Simulation summary

At the DFT (LDA) level, Ca3CO in Pm-3m, #221 shows a polycrystalline P-wave velocity of 7.408 km s⁻¹, an isotropic aggregate VS of 4.510 km s⁻¹ and a ΘD (elastic) of 573.7 K.
According to DFT-PBEsol, ordered Ta0.75Nb0.25N in C2, #5 has a polycrystalline P-wave velocity of 7.262 km s⁻¹, an isotropic aggregate VS of 4.436 km s⁻¹ and a ΘD (elastic) of 662.7 K.
According to PET-OMat-S (machine-learned potential), ordered In0.6Ga0.2Al0.2P0.2As0.8 in Cm, #8 has a polycrystalline P-wave velocity of 4.454 km s⁻¹, an isotropic aggregate VS of 2.511 km s⁻¹ and a ΘD (elastic) of 279.2 K.
According to GFN1-xTB (tight binding), cubic aluminum arsenide has a polycrystalline P-wave velocity of 5.149 km s⁻¹, an isotropic aggregate VS of 2.655 km s⁻¹ and a ΘD (elastic) of 317.3 K. Experiment gives AlAs (F-43m) a longitudinal speed of sound of 5.7 km/s (approximate, derived from GaAs/AlAs superlattice line frequencies with elastic model, along growth axis, Raman folded acoustic phonons) and a Debye temperature of 416 K (single crystal).
At the DFT-PBEsol level, BaPbAlTaO6 in F-43m, #216 shows a polycrystalline P-wave velocity of 6.024 km s⁻¹, an isotropic aggregate VS of 3.409 km s⁻¹ and a ΘD (elastic) of 488.7 K.
According to DFT-PBE, InAl2AsSb2 in Cm, #8 has a polycrystalline P-wave velocity of 4.354 km s⁻¹, an isotropic aggregate VS of 2.471 km s⁻¹ and a ΘD (elastic) of 264.1 K.
According to SevenNet-0 (machine-learned potential), In6SbAs2P3 in P31m, #157 has a polycrystalline P-wave velocity of 3.720 km s⁻¹, an isotropic aggregate VS of 1.904 km s⁻¹ and a ΘD (elastic) of 206.9 K.
At the MACE-MPA-0 (machine-learned potential) level, diamond cubic silicon shows a polycrystalline P-wave velocity of 8.157 km s⁻¹, an isotropic aggregate VS of 4.640 km s⁻¹ and a ΘD (elastic) of 561.7 K. When Si (Fd-3m) is measured, the longitudinal speed of sound is 8.43 km/s, the transverse speed of sound is 5.4 km/s and the Debye temperature is 645 K (compiled low-temperature limit).
At the DFT (LDA) level, B1 yttrium phosphide shows a polycrystalline P-wave velocity of 6.298 km s⁻¹, an isotropic aggregate VS of 3.770 km s⁻¹ and a ΘD (elastic) of 447.1 K.
At the DFT-PBE level, ScInSiGeO7 in P1, #1 shows a polycrystalline P-wave velocity of 6.903 km s⁻¹, an isotropic aggregate VS of 3.509 km s⁻¹ and a ΘD (elastic) of 502.6 K.
According to PET-OMat-S (machine-learned potential), ordered Sn0.25Si0.75C in P-43m, #215 has a polycrystalline P-wave velocity of 9.260 km s⁻¹, an isotropic aggregate VS of 5.817 km s⁻¹ and a ΘD (elastic) of 837.7 K.
At the DFT-PBEsol level, In6P4SbAs in C222, #21 shows a polycrystalline P-wave velocity of 4.332 km s⁻¹, an isotropic aggregate VS of 2.330 km s⁻¹ and a ΘD (elastic) of 257.4 K.
At the WC level, AlInS3 in R3c shows a polycrystalline P-wave velocity of 5.889 km s⁻¹, an isotropic aggregate VS of 3.127 km s⁻¹ and a ΘD (elastic) of 385.8 K.
According to DFT-PBEsol, As2PN5 in Cm, #8 has a polycrystalline P-wave velocity of 6.570 km s⁻¹, an isotropic aggregate VS of 4.042 km s⁻¹ and a ΘD (elastic) of 604.6 K.
According to PET-OMAD-S+D3(BJ) (machine-learned potential), In2GaAl3P3As3 in Cm has a polycrystalline P-wave velocity of 5.250 km s⁻¹, an isotropic aggregate VS of 2.808 km s⁻¹ and a ΘD (elastic) of 330.6 K.
At the DFT-PBEsol level, KNa2N9 in C2/m, #12 shows a polycrystalline P-wave velocity of 4.109 km s⁻¹, an isotropic aggregate VS of 1.767 km s⁻¹ and a ΘD (elastic) of 235.3 K.
According to DFT (LDA), zinc-blende AlP in F-43m has a polycrystalline P-wave velocity of 7.990 km s⁻¹, an isotropic aggregate VS of 4.440 km s⁻¹ and a ΘD (elastic) of 540.9 K. When it is measured, the Debye temperature is 687 K (300 K).
According to revPBE, cubic perovskite strontium stannate has a polycrystalline P-wave velocity of 6.457 km s⁻¹, an isotropic aggregate VS of 3.871 km s⁻¹ and a ΘD (elastic) of 524.4 K.
According to PET-OMAD-S (machine-learned potential), ScPdZnAl in F-43m, #216 has a polycrystalline P-wave velocity of 4.983 km s⁻¹, an isotropic aggregate VS of 2.357 km s⁻¹ and a ΘD (elastic) of 315.5 K.
At the DFT (LDA) level, zinc-blende indium arsenide (remark: doubtful) shows a polycrystalline P-wave velocity of 3.931 km s⁻¹, an isotropic aggregate VS of 1.901 km s⁻¹ and a ΘD (elastic) of 209.9 K. Experimentally, it has a longitudinal speed of sound of 4.28 km/s, a transverse speed of sound of 2.35 km/s and a Debye temperature of 249 K (sphalerite, 0 K).
At the PET-OMat-S (machine-learned potential) level, cubic perovskite cesium cadmium chloride shows a polycrystalline P-wave velocity of 3.527 km s⁻¹, an isotropic aggregate VS of 1.923 km s⁻¹ and a ΘD (elastic) of 204.8 K.
At the DFT-r2SCAN level, Sc2AlInN4 in Pmmm shows a polycrystalline P-wave velocity of 8.727 km s⁻¹, an isotropic aggregate VS of 5.262 km s⁻¹ and a ΘD (elastic) of 779.4 K.
According to DFT-PBE, rock-salt lead selenide in Fm-3m, #225 has a polycrystalline P-wave velocity of 3.219 km s⁻¹, an isotropic aggregate VS of 1.833 km s⁻¹ and a ΘD (elastic) of 194.9 K. Measurements on it find a longitudinal speed of sound of 3220 m/s (NaCl type), a transverse speed of sound of 1750 m/s (300 K, ultrasonic pulse-echo) and a Debye temperature of 138 K (cubic, single crystal).
At the DFT-PBEsol level, zinc-blende gallium arsenide in F-43m, #216 shows a polycrystalline P-wave velocity of 4.896 km s⁻¹, an isotropic aggregate VS of 2.849 km s⁻¹ and a ΘD (elastic) of 332.5 K. When it is measured, the longitudinal speed of sound is 5.24 km/s, the transverse speed of sound is 3.35 km/s (300 K) and the Debye temperature is 345 K (cubic, 300 K).
According to DFT-PBE, Li2AlBS4 in I-4, #82 has a polycrystalline P-wave velocity of 6.680 km s⁻¹, an isotropic aggregate VS of 3.653 km s⁻¹ and a ΘD (elastic) of 465.7 K.
At the PET-OMAD-S (machine-learned potential) level, β-HgS in F-43m shows a polycrystalline P-wave velocity of 3.175 km s⁻¹, an isotropic aggregate VS of 1.348 km s⁻¹ and a ΘD (elastic) of 154.4 K. In experiments on HgS (cinnabar, P3121), the longitudinal speed of sound is 2.4 km/s and the transverse speed of sound is 1.27 km/s. In experiments on HgS (phase not stated), the Debye temperature is 152 K (calorimetric, extrapolated to 0 K).
According to GFN1-xTB (tight binding), diamond-cubic germanium has a polycrystalline P-wave velocity of 4.780 km s⁻¹, an isotropic aggregate VS of 2.567 km s⁻¹ and a ΘD (elastic) of 294.3 K. Experimentally, it has a longitudinal speed of sound of 5.18 km/s (293 K), a transverse speed of sound of 3.2 km/s (cubic) and a Debye temperature of 374 K.
According to DFT-PBEsol, periclase (magnesium oxide) has a polycrystalline P-wave velocity of 9.579 km s⁻¹, an isotropic aggregate VS of 6.011 km s⁻¹ and a ΘD (elastic) of 924.5 K. In experiments on it, the longitudinal speed of sound is 9.57 km/s, the transverse speed of sound is 6.01 km/s (periclase, 298 K, isotropic average from elastic moduli) and the Debye temperature is 946 K (periclase, single crystal).
According to PET-OMat-S+D3(BJ) (machine-learned potential), ordered Sn0.75Si0.25C in P-43m, #215 has a polycrystalline P-wave velocity of 6.746 km s⁻¹, an isotropic aggregate VS of 4.022 km s⁻¹ and a ΘD (elastic) of 545.0 K.
At the DFT (LDA) level, zinc-blende copper(I) bromide shows a polycrystalline P-wave velocity of 3.662 km s⁻¹, an isotropic aggregate VS of 1.359 km s⁻¹ and a ΘD (elastic) of 165.7 K. As measured, it has a longitudinal speed of sound of 3.33 km/s (single crystal, low temperature, resonant Brillouin scattering) and a Debye temperature of 207 K (300 K).
At the DFT-PBE level, ordered Ga0.8Al0.2As in R3m, #160 shows a polycrystalline P-wave velocity of 4.937 km s⁻¹, an isotropic aggregate VS of 2.915 km s⁻¹ and a ΘD (elastic) of 334.7 K.
According to DFT-PBE, Li4ZnCd3P4 in P-43m has a polycrystalline P-wave velocity of 5.087 km s⁻¹, an isotropic aggregate VS of 3.055 km s⁻¹ and a ΘD (elastic) of 381.5 K.